orthorhombic lithium chloride (LiCl) (No. 71), substitutional sulfur on the chlorine site (SCl), +1.6% biaxial strain in the (110) plane, 1/16 doping
functional: PBE0@PBE
calculated widest gap near the Fermi level: 4.930 eV
calculated gap between filled and empty levels: 2.388 eV
net spin moment of the cell: 1 μB
largest spin moment on one atom: 0.406 μB
experiment: undoped LiCl (Fm-3m): band gap = 9.4 eV

TaNbS2Se2 (C2/m), sheet, 2 layers
functional: DFT-PBE
density of states within about 0.2 eV of the Fermi level: 0.512 states/eV per atom

cubic cobalt disulfide (CoS2) (No. 205), (001) surface plane, 10.8 Å thin film
functional: DFT-r2SCAN
remark: doubtful: it includes the strain energy of another functional's geometry
surface energy: 0.44 J/m2

AuGa (Pnma), (001) surface, 6.5 Å film
functional: optB88-vdW
remark: doubtful: it includes the strain energy of another functional's geometry
surface energy: 0.98 J/m2

low cristobalite (silicon dioxide), (001) surface plane, 7.0 Å thin film
functional: HSE06@PBE
ionization potential: 9.47 eV
experiment: SiO2 (amorphous): ionisation energy = 9.4 eV

Ga2SeS (Pmn21), (110) surface, 10.4 Å film
functional: DFT-r2SCAN
surface energy: 0.52 J/m2

monoclinic NbAsP (No. 12), (100) surface plane, 16.1 Å thin film
functional: MACE-MPA-0 (machine-learned potential)
surface energy: 1.41 J/m2

trigonal CaMg2Sb2 (No. 164), (10-11) surface plane, 7.1 Å thin film
functional: DFT-PBE
electron affinity: 3.82 eV

orthorhombic SrPd3Pt2 (No. 65)
functional: r²SCAN+rVV10
density of states within about 0.4 eV of the Fermi level: 0.702 states/eV per atom

hexagonal Ta2ZrN3 (No. 189), (10-10) surface plane, 13.7 Å thin film
functional: DFT-r2SCAN
surface energy: 3.02 J/m2

TaW2 (Fmmm), (001) surface, 20.2 Å film
functional: DFT (LDA)
density of states within about 0.2 eV of the Fermi level: 0.546 states/eV per atom

tetragonal Sc4AlN5 (No. 139), (110) surface plane, 6.7 Å thin film
functional: DFT-PBE
ionization potential: 3.57 eV